DFT results

ZrSe3 (space group P21/m) was studied in DFT (LDA), where its volume equals 22.6 Å³ per atom. As measured, it has a volume of 23.74 Å³/atom (diffraction).
Cd4ZnSeTe4 (space group I-4m2) was studied in r²SCAN+SOC, where its calculated smallest direct gap equals 0.841 eV.
CaZn2PBr3 (space group Pm) was studied in optB86b-vdW, where its volume equals 27.1 Å³ per atom.
Within r²SCAN+D3(BJ), BiI2O2Sc (space group P4mm) (constrained to the YBiO2I2 lattice) is found to have a lowest optical phonon at the zone centre (negative if imaginary) of -31.75 cm⁻¹.
B8CaNb2Zr (space group Immm) was studied in DFT (r2SCAN), where its formation energy equals -0.76 eV per atom.
Within DFT-PBEsol, NaRbS (space group P4/nmm) (+1% uniaxial strain parallel to [001]) (remark: without LO-TO splitting) is found to have a highest zone-center phonon frequency of 221 cm⁻¹.
Ba2Pd3 (space group Immm) was studied in hybrid DFT (HSE06), where its volume equals 25.6 Å³ per atom.
Sc3AlO (space group Pm-3m) was studied in DFT (r2SCAN), where its density of states within about 0.2 eV of the Fermi level equals 0.662 states/eV per atom, its shear modulus (Hill average) equals 68.76 GPa, its Young's modulus (Hill average) equals 170.4 GPa, its elastic constant C11 equals 193.2 GPa, its elastic constant C12 equals 66.98 GPa and its elastic constant C44 equals 72.79 GPa.
NaScMnCl6 (space group P312) was studied in revPBE0, where its largest spin moment on one atom equals 4.652 μB.
Within DFT (LDA), Ge3PbSc4 (space group Cm) is found to have a formation energy of -0.77 eV per atom.
Within DFT (r2SCAN), Ti3Pd5 (space group P4/mmm) is found to have a lowest optical phonon at the zone centre (negative if imaginary) of 63.65 cm⁻¹.
GeV3 (space group P4/mmm) was studied in optPBE-vdW, where its density of states within about 0.2 eV of the Fermi level equals 1.036 states/eV per atom and its mean Fermi velocity equals 2.153 10⁵ m/s.
CaClO2Sb (space group P21/m) was studied in DFT-PBEsol, where its calculated band gap equals 3.26 eV.
Within DFT (LDA), ordered BaHf0.5Zr0.5N2 (space group I-4) (remark: doubtful: it includes the strain energy of another functional's geometry) is found to have an energy of mixing from BaZrN2 and BaHfN2 in the I-42d structure of 0.478 meV/atom.
Within DFT (r2SCAN), Mn2GeSe4 (space group Cmmm) (on the lattice of Mn2SnSe4) is found to have a lowest optical phonon at the zone centre (negative if imaginary) of 68.48 cm⁻¹.
In4N3P (space group I-42m) was studied in DFT-PBEsol, where its formation energy equals 0.02 eV per atom.